Simulation summary

chalcopyrite MgSiAs2, temperature: 300
functional: PBEsol
κ_L along the c axis at 300 K from the phonon BTE with PBEsol: 10.82 W/mK

cuprite-type Ag2O
functional: r2SCAN
V/N: 17.9 Å³ per atom
observed: volume = 17.98 Å³/atom (diffraction)

Bi6MoO12 [R-3, no. 148], (21-31)-oriented surface
functional: r2SCAN
remark: perhaps lowered by a distortion
surface formation energy: 0.42 J/m^2

La3Te2S [P-3m1, no. 164]
functional: PBEsol
rigidity modulus: 30 GPa
modulus of elasticity in tension: 79 GPa

CaMnSi2O6 [C2/c, no. 15]
functional: r2SCAN+U
rigidity modulus: 57.9 GPa
modulus of elasticity in tension: 147 GPa

TaO [Pm-3m, no. 221]
functional: r2SCAN
current spin polarization (I_maj − I_min)/(I_maj + I_min): 0.00 %
smallest principal plasma frequency: 5.32 eV
ħω_p (largest principal component): 5.32 eV
ρ × λ: 12.8 10⁻¹⁶ Ω m²
ρλ along the best axis: 12.8 10⁻¹⁶ Ω m²
highest ρλ among the transport axes: 12.8 10⁻¹⁶ Ω m²

olivine-type NaTmGeO4, temperature: 300, mass of: Na, mass: 132.9
functional: Boltzmann equation in r2SCAN, with Na's mass set to 132.9
off-diagonal share of the phonon thermal conductivity at 300 K from r2SCAN Boltzmann transport with one atomic species assigned a different mass: 7.53 %
four-phonon contribution to the total scattering rate of heat-carrying phonons at 300 K with one element's mass modified (BTE, r2SCAN): 10.0 %
κ-weighted median phonon MFP at 300 K with mass substitution on one element (Boltzmann transport, r2SCAN meta-GGA): 51.1 nm
r2SCAN phonon thermal conductivity in the a direction at 300 K from Boltzmann transport theory with one element's mass artificially altered: 2.87 W/mK
phonon thermal conductivity along the b axis at T = 300 K from r²SCAN Boltzmann transport calculations with the mass of one atomic species modified: 3.90 W/mK
phonon thermal conductivity in the c direction at 300 K from the BTE with r2SCAN force constants and one element assigned a different mass: 3.41 W/mK

CaV3O5 [Cmcm, no. 63]
functional: r2SCAN+rVV10 with the gap of HSE06, with independent particles
film extinction coefficient at 365 nm: 0.50
film refractive index at 365 nm: 2.45

Ta4W [I4/m, no. 87], (231)-oriented surface
functional: r2SCAN+rVV10
surface formation energy: 3.25 J/m^2

SrSnTeO6 [P312]
functional: HSE06
Δn at 193 nm (HSE06 bands): 0.090
index of refraction at λ = 193 nm (HSE06): 2.06

KAgSe [P4/nmm, no. 129]
functional: r2SCAN+rVV10
formation energy per atom: -0.80 eV atom⁻¹

GdVO4 [I41/amd]
functional: r2SCAN
phonon mean free path at 50% cumulative lattice thermal conductivity at 300 K (BTE, r2SCAN): 38.3 nm
4-phonon to total scattering rate ratio for heat-carrying modes (phonon BTE, r2SCAN, 300 K): 6.0 %